When tetragonal Tl2CdSnSe4 in I-42m is calculated with r2SCAN+D4, the a-axis lattice constant is 8.169 angstrom and the lattice constant c is 6.986 angstrom. Experimentally, it has a = 8.049, c = 6.857 Å (polycrystal, powder X-ray diffraction).

When ZnBr2 in I41/acd is calculated with r2SCAN, the cohesive energy E_coh is 2.41 eV atom⁻¹. Measurements on it find a cohesive energy of 2.36 eV per atom (heats of formation).

When tetragonal TlCuSe2 in I-42d is calculated with PBE, the lattice constant c is 12.007 angstrom. When TlCuSe2 (I-42d) is measured, a = 5.844, c = 11.65 Å (chalcopyrite, 298 K, low-temperature form).

We ran OFR2 on α-sodium tetrathiophosphate and found that its atomic volume is 20.6 Å³ per atom. Measurements on it find a volume of 21.44 Å³/atom (300 K, diffraction).

When rhodochrosite (manganous carbonate) in R-3c is calculated with r2SCAN, the cohesive energy E_coh is 5.60 eV atom⁻¹.

When alpha-antimony dioxide is calculated with rev-vdW-DF2, the a-axis lattice constant is 5.506 angstrom, the b lattice parameter is 4.869 angstrom and the lattice constant c is 11.877 angstrom. In the lab, it shows a = 5.436, b = 4.81, c = 11.76 Å (diffraction, on the paper's own axes).

When orthorhombic Ba3GeS5 in Pnma is calculated with vdW-DF2, the calculated direct band gap is 1.80 eV. Experiment gives it a band gap of 3.0 eV (orthorhombic, single crystal).

When tetragonal calcium wolframate in I41/a is calculated with B3LYP, the formation energy from the elements is -2.89 eV atom⁻¹. In the lab, it shows a formation enthalpy of -1640.2 kJ/mol (tetragonal, 298 K).

We ran r2SCAN+D4 on cubic MnGa4 in Im-3m and found that its atomic volume is 17.0 Å³ per atom.

When monoclinic copper germanium sulphide is calculated with PBE+D3, the longitudinal acoustic velocity (v_L) is 5.31 km s⁻¹, the shear wave velocity is 2.75 km s⁻¹ and the Debye temperature is 345 K. Measurements on it find a longitudinal speed of sound of 5.66 km/s (298 K, ultrasonic) and a Debye temperature of 254 K (300 K).

We ran vdW-DF-cx on alpha-CsCl in Pm-3m and found that its aggregate shear modulus is 12.0 GPa, its E_iso is 29.5 GPa, its isotropic Poisson ratio ν is 0.231, its single-crystal elastic constant C11 is 37.6 GPa, its single-crystal elastic constant C12 is 8.6 GPa and its single-crystal elastic constant C13 is 8.6 GPa. Experimentally, it has a shear modulus of 10 GPa (cubic, 293 K, polycrystal average from single-crystal data), a Young's modulus of 25.17 GPa (CsCl structure, polycrystal, 298 K, Voigt-Reuss-Hill average of single-crystal constants, from single-crystal elastic constants), a Poisson's ratio of 0.27 (cubic, polycrystal, 293 K), a C11 of 36.4 GPa (cubic, 298 K) and a C12 of 9.2 GPa (cesium chloride).

We ran r2SCAN+D4 on orthorhombic bismuth zinc oxyborate in Pba2 and found that its incompressibility is 107 GPa.

When 2H-MoSe2 in P63/mmc is calculated with PBE+U, the incompressibility is 21 GPa. In experiments on MoSe2 (P63/mmc), the bulk modulus is 45.7 GPa (2H, high-pressure X-ray diffraction).

When monoclinic NaSb in P21/c is calculated with HSE06, the calculated electronic band gap is 0.91 eV. Experimentally, it has a band gap of 0.82 eV.

When δ-titanium(II) hydride is calculated with r2SCAN+D4, the a-axis lattice constant is 4.390 angstrom. In the lab, it shows a = 4.46 Å (face-centered cubic, hydrogen-rich phase, composition presumed TiH2).

We ran BEEF-vdW on spinel CdFe2O4 in Fd-3m and found that its atomic volume is 12.3 Å³ per atom.